Simulation summary

## indium aluminum oxide InAlO₃ (No. 194), external pressure of 1.5 GPa
PBE+D3 results
volume: 11 Å³ per atom

## Pt2Ni2Ga3Al3 (Pm), +3% biaxial strain in the (001) plane, other dimensions held
PBE results
density of states within about 0.2 eV of the Fermi level: 0.239 states/eV per atom
energy relative to the unstrained cell: 25.28 meV/atom
mean in-plane stress, positive in tension: 8.132 GPa

## nickel silicide NiSi₂ (No. 225)
PW91 results
density of states within about 0.2 eV of the Fermi level: 0.294 states/eV per atom
mean Fermi velocity: 6.707 10⁵ m/s

## orthorhombic BaI₂ (No. 62)
PBE results
lowest optical phonon at the zone centre (negative if imaginary): 17.11 cm⁻¹
mean electronic relative permittivity: 4.213

## CuSbBr₄, 2D slab
PBEsol results
hole mass (harmonic mean over directions): 0.941 m_e

## MgCdZn2O4 (P-42m)
PBE results
lattice constant a: 4.753 Å
lattice constant c: 4.713 Å
density: 5.171 g/cm³
mean distance to the nearest neighbour: 2.027 Å

## Pb₄NF₄Cl (No. 8)
LDA results
remark: doubtful: it includes the strain energy of another functional's geometry
formation energy: -1.5 eV per atom

## Au (No. 225)
WC+SOC results
calculated band gap: 0.0 eV
measured: band gap = 0 eV (a metal, no gap)

## copper indium gallium oxide Cu₂InGaO₄ (No. 10), [100] axis strained uniaxially by -2%
PBEsol+D3(BJ) results
electron effective mass: 0.49 electron masses

## thallium niobium selenide Tl₃NbSe₄ (No. 217), (110) biaxial strain, ε = +2%
HSE06@PBE results
calculated band gap: 2.5 eV

## ZnSiSb₂ (No. 156), [0001] axis strained uniaxially by +1.2%
PBE results
density of states within about 0.2 eV of the Fermi level: 0.312 states/eV per atom
energy relative to the unstrained cell: 1.056 meV/atom
uniaxial stress, positive in tension: 1.002 GPa

## Si₅C₃ (No. 8), (001) biaxial strain, ε = -1.6%
r2SCAN results
density of states within about 0.2 eV of the Fermi level: 0.109 states/eV per atom
energy relative to the unstrained cell: 5.618 meV/atom
mean in-plane stress, positive in tension: -4.569 GPa

## CoP3 (Im-3), +1.5% biaxial strain in the (111) plane, other dimensions held
PET-MAD-S 1.6 (machine-learned potential) results
energy relative to the unstrained cell: 6.164 meV/atom
mean in-plane stress, positive in tension: 4.501 GPa

## Ta-In compound Ta₂In₃ (No. 83)
PBEsol results
bulk modulus: 127 GPa

## Hf₃ZrSi₄S₄ (No. 107), (100) biaxial strain, ε = +0.8%
CHGNet 0.3.0+D3(BJ) (machine-learned potential) results
volume: 17 Å³ per atom

## potassium silver gallium chloride K₂AgGaCl₆ (No. 225), (111) biaxial strain, ε = -0.5%
GLLB-SC results
calculated band gap: 2.0 eV

## barium ruthenium iron oxide Ba₃RuFeO₆ (No. 167)
r2SCAN results
largest spin moment on one atom: 3.830 μB

## NaAuC₂N₂ (No. 148), (0001) biaxial strain, ε = -1%
r2SCAN results
strain normal to the (0001) plane: 0.462 %

## sodium bismuth zirconium oxide NaBiZr₂O₆ (No. 146)
r2SCAN+rVV10 results
electron effective mass: 0.65 electron masses

## tantalum molybdenum nitride TaMo₃N₄ (No. 164)
MACE-MPA-0 (machine-learned potential) results
volume: 10 Å³ per atom

## SnSiGe₂ (No. 8), [100] axis strained uniaxially by +1%
PBE results
volume: 26 Å³ per atom

## B2 TiRu (Pm-3m), +2.4% uniaxial strain along [110], other dimensions held
PET-OMat-S (machine-learned potential) results
lowest optical phonon at the zone centre (negative if imaginary): 193.8 cm⁻¹

## PbGeSiO₆ (No. 3)
PBE results
hole mass (harmonic mean over directions): 3.111 m_e

## In2GaAs3 (I-4m2)
PBE results
volume: 28 Å³ per atom

## Pt-Zn-Al compound Pt₁₂ZnAl₃ (No. 123)
PBE results
volume: 15 Å³ per atom

## iron gallium nitride Fe₃GaN (No. 221)
PBEsol results
density: 8.351 g/cm³
mean distance to the nearest neighbour: 1.994 Å
lattice constant a: 3.683 Å
mean distance from the Ga site to its 12 nearest neighbours: 2.604 Å
measured: a = 3.797 Å (powder, X-ray diffraction)

## Mo2RuCuAl8 (Pmm2)
PBEsol results
formation energy: -0.1 eV per atom

## WCo2Al (Fm-3m), spins alternating (001) planes
LDA results
density of states within about 0.4 eV of the Fermi level: 1.096 states/eV per atom
largest spin moment on one atom: 0.166 μB

## HfSiO₄ (No. 187)
WC results
remark: doubtful: the pseudopotential, basis or grid may have caused an error
volume: 23 Å³ per atom
measured: HfSiO4 (I41/amd): volume = 10.73 Å³/atom (diffraction)

## Co-Ni-Al compound CoNi₄Al₅ (No. 123), [100] axis strained uniaxially by +0.5%
PBEsol results
density of states within about 0.2 eV of the Fermi level: 0.473 states/eV per atom
energy relative to the unstrained cell: 0.163 meV/atom
uniaxial stress, positive in tension: 0.750 GPa

## aluminum niobium oxide AlNbO₄ (No. 65), +3% [001] uniaxial strain, lateral dimensions fixed
PBE results
calculated smallest direct gap: 1.589 eV

## CrSeTe (No. 156)
optB88-vdW results
magnetic moment: 0.8 μB per atom